Computed values

| crystal | symmetry | method | result | measured |
|---|---|---|---|---|
| CsNaO (cesium sodium oxide) | P2$_1$3, #198 | GGA-PBEsol | calculated smallest valence-to-conduction band separation at the same k-point 2.08 eV; calculated E$_g$ (with SOC) 2.03 eV | - |
| La$_2$NbVO$_6$ (lanthanum niobium vanadium oxide) | P2$_1$/c, #14 | r²SCAN | calculated smallest valence-to-conduction band separation at the same k-point 0.49 eV | - |
| MgTa$_2$N$_4$ (magnesium tantalum nitride) | Cmcm, #63 | HSE | calculated smallest valence-to-conduction band separation at the same k-point 1.86 eV; calculated E$_g$ (with SOC) 1.29 eV | - |
| low-temperature monoclinic BiBaO$_3$ | P2$_1$/c, #14 | HSE | calculated smallest valence-to-conduction band separation at the same k-point 1.79 eV | - |
| TaCuNaCsTe$_2$Se$_2$ | Ama2, #40 | HSE | calculated smallest valence-to-conduction band separation at the same k-point 2.26 eV; calculated E$_g$ (with SOC) 2.23 eV | - |
| IrSbPS$_4$Br$_3$ | P-1, #2 | HSE | calculated smallest valence-to-conduction band separation at the same k-point 2.65 eV | - |
| Ag$_5$AlTe$_4$ (silver aluminum telluride) | P1, #1 | HSE | calculated smallest valence-to-conduction band separation at the same k-point 0.90 eV | - |
| ZnMoO4 | P2/c | HSE | calculated smallest valence-to-conduction band separation at the same k-point 3.57 eV; calculated E$_g$ (with SOC) 3.56 eV | band gap = 3.22 eV (wolframite) |
| YSc$_3$S$_6$ (yttrium scandium sulfide) | Ia-3, #206 | HSE | calculated smallest valence-to-conduction band separation at the same k-point 2.56 eV; calculated E$_g$ (with SOC) 2.54 eV | - |
| V$_5$O$_{12}$ (vanadium oxide) | P-1, #2 | r²SCAN+U | calculated smallest valence-to-conduction band separation at the same k-point 0.80 eV | - |
| InSe (indium selenide) | Pnnm, #58 | HSE | calculated smallest valence-to-conduction band separation at the same k-point 2.05 eV; ρ$_{calc}$ 5.70 g/cm3; ΔE vs. competing phases 47 meV/atom | InSe (phase not stated): density = 5.55 g/cm³; InSe (rhombohedral, R3m): smallest direct gap = 1.35 eV |
| AuPaN$_2$ (gold protactinium nitride) | R-3m, #166 | HSE | calculated smallest valence-to-conduction band separation at the same k-point 2.78 eV; calculated E$_g$ (with SOC) 2.30 eV | - |
| Mg3Si2Te6 | P-31c | HSE | calculated smallest valence-to-conduction band separation at the same k-point 2.01 eV; calculated E$_g$ (with SOC) 1.77 eV | - |
| AlSbO$_4$ | I4$_1$md, #109 | HSE | calculated smallest valence-to-conduction band separation at the same k-point 3.46 eV | - |
| ZrGeTe$_4$ | Cmc2$_1$, #36 | HSE | calculated smallest valence-to-conduction band separation at the same k-point 0.70 eV; calculated E$_g$ (with SOC) 0.47 eV | band gap = 0.5 eV (photoresponse onset) |
| KYGeS3 | Pnma, No. 62 | r²SCAN+rVV10 | calculated smallest valence-to-conduction band separation at the same k-point 1.37 eV | - |